Calculated properties

Within PBEsol, KBrCl2 (space group R-3m) (+1.5% shear strain between [1-100] and [0001]) (remark: without LO-TO splitting) is found to have a top optical phonon of 273 cm⁻¹.

FeBiO4 (space group Cmmm) was studied in HISS, where its volume equals 11.7 Å³ per atom.

Ti₂Sn (space group I4/mmm) (+3.6% shear strain between [001] and [100]) was studied in r2SCAN, where its lowest optical phonon at the zone centre (negative if imaginary) equals 187.4 cm⁻¹.

C11b HfPd₂ was studied in r2SCAN, where its energy of formation equals -0.82 eV per atom.

Within DD-r2SCANH, Pb₃CdS₂Se₂ (space group R3m) (+2.4% shear strain between [11-20] and [1-100]) is found to have a theoretical smallest direct gap of 1.135 eV.

Within PBEsol, Sc₃HfZr₂Ni₆ (space group C2/m) (+2% biaxial strain in the (001) plane) is found to have a density of states within about 0.4 eV of the Fermi level of 0.888 states/eV per atom, an energy relative to the unstrained cell of 6.125 meV/atom and a mean in-plane stress, positive in tension of 2.917 GPa.

Within r2SCAN, Mo₃Rh₂Pt (space group P4/mmm) is found to have a volume of 14.7 Å³ per atom.

Mn₂CoGa (space group F4̄3m) was studied in LAK, where its net moment equals 1.99 μB per atom. Experiment gives Mn2CoGa (F-43m) a saturation moment per atom of 0.495 μB (polycrystal, 5 K, SQUID).

PbAlBHfSe6 (space group R3) was studied in LAK, where its volume equals 27.0 Å³ per atom.

Within PET-MAD-S 1.6 (machine-learned potential), K₂CdTe₂ (space group Ibam) (remark: without LO-TO splitting) is found to have a top optical phonon of 161 cm⁻¹.

gamma-CsPbI3 (space group Pnma) was studied in r2SCAN, where its theoretical band gap equals 2.88 eV.

Within HSE06, ZrHf₂Mo (space group P4/mmm) (remark: without LO-TO splitting) is found to have a top optical phonon of 168 cm⁻¹.

CsZn₄BiAs₂ (space group P4/mmm) (+2% uniaxial strain along [001]) was studied in revTPSS, where its density of states within about 0.2 eV of the Fermi level equals 0.126 states/eV per atom.

Within DD-PBE0, HfZrN₂O (space group I4mm) is found to have a theoretical band gap of 2.99 eV.

Mg₂CoSn (space group P6₃/mmc) was studied in HSE12s, where its lowest optical phonon at the zone centre (negative if imaginary) equals 85.35 cm⁻¹.

Within r2SCAN, Cs₂AuAs (space group Cmcm) is found to have a lowest optical phonon at the zone centre (negative if imaginary) of 31.34 cm⁻¹, a mean lattice thermal conductivity at 300 K of 0.516 W/(m K) and a mean lattice thermal conductivity at 300 K with a single isotope of each element of 0.516 W/(m K).